Calculated properties

C15 CaPt2 in Fd-3m, (311) surface / PBEsol / surface energy: 1.51 J/m²
InGa2AlO6 in C2/c / HSE06 / computed least direct gap: 3.86 eV
La3CrSi6O18 in P312 / r2SCAN / formation energy: -3.15 eV per atom
Cd2Sn2As3P in C2 / r2SCAN / bulk modulus: 58 GPa
Ca2ZrO4 in Pbam, (111) slab / HSE06, as a correction to r2SCAN / electron affinity by HSE06: 0.49 eV / ionisation energy by HSE06 at the most stable face: 6.01 eV
BiRuTe in P21/c / G₀W₀@r2SCAN (with r2SCAN's spin-orbit coupling added) / computed least direct gap by G0W0 with spin-orbit coupling: 0.90 eV / computed excess of the least direct gap over the band gap by G0W0 with spin-orbit coupling: 0.19 eV
Ag2P3 in C2/m / r2SCAN / binding energy of a hydrogen-like donor: 21.5 meV / orbital radius of a hydrogen-like donor: 21.5 Å / static permittivity that screens a point charge: 15.0
HfZr3O8 in I-42m / HSE06 / static dielectric constant: 55.8
Mg2CdSeS2 in Cmc21 / r2SCAN / depth of the self-trapped hole's level: 1.40 eV / hole self-trapping energy: 0.32 eV
Sr2SnO4 in Pbam / HSE06 / computed least direct gap: 4.21 eV; vs experiment: Sr2SnO4 (Cmce): optical gap = 4.6 eV (roughly, at an unstated temperature, by optical absorption)
LaSc2Si4 in Immm, (114) slab / r2SCAN / surface energy: 1.09 J/m²
Ba2V2O7 in P-1, Bi dopant on a vanadium site (Bi_V) / r2SCAN, against HSE06's band edges / defect's donor level, below the conduction-band bottom: 3.10 eV / defect's acceptor level, above the valence-band top: 3.05 eV / defect's deepest level, from the nearer band edge: 2.10 eV / peak of the defect's emission: 1.88 eV / defect's classical barrier to capture: 0.75 eV
GdYO2 in P63/mmc / r2SCAN (remark: with most of the surface rearranged) / elongation of the equilibrium shape: 1.43 / flatness of the equilibrium shape: 1 / mean surface energy of the equilibrium shape: 0.902 J/m² / formation energy of a 5 nm particle: -2.963 eV per atom / sphericity of the equilibrium shape: 0.93
Hg3ZnS4 in P-43m / a fit to the RPA's screening (on r2SCAN's bands) / inverse range of the screening: 1.22 Å⁻¹
HfCuGe in Pnma, (001) slab / the study of adsorption in HSE06+D4 (starting from r2SCAN's structures) / adsorption energy of O by HSE06+D4: -2.49 eV
Sc5GeSe5 in C2/m, neutral vacancy on the Se sublattice (V_Se) / r2SCAN / change of the net moment by a vacancy: 0.00 μB